Compound & Space group & Theory & Result & experiment \\
\hline
ordered Cs$_{0.5}$Li$_{0.5}$PO$_{3}$ & #43 & r²SCAN & volume per atom 15.3 Å³ per atom & volume = 15.19 Å³/atom (296 K, diffraction) \\
YbGa2Al2 & I4/mmm & r²SCAN & partial DOS of Yb 5d states at E$_{F}$ per eV and Yb atom 0.26; partial DOS of Yb 4f states at E$_{F}$ per eV and Yb atom 0.39; partial DOS of Ga 4s states at E$_{F}$ per eV and Ga atom 0.085; partial DOS of Ga 4p states at E$_{F}$ per eV and Ga atom 0.17; partial DOS of Al 3p states at E$_{F}$ per eV and Al atom 0.12 & - \\
Y5AlGe5 & Cmcm & r²SCAN & distance between nearest germanium atoms 2.63 angstrom; NN Al–Ge separation 2.70 angstrom; NN Y–Ge separation 2.93 angstrom & - \\
C$_{5}$H$_{3}$CuN$_{5}$O$_{2}$ & #15 & r²SCAN+rVV10 & ΔE$_{hull}$ 315 meV per atom; atomization energy per atom 5.05 eV per atom; ρ$_{calc}$ 2.17 g/cm3 & - \\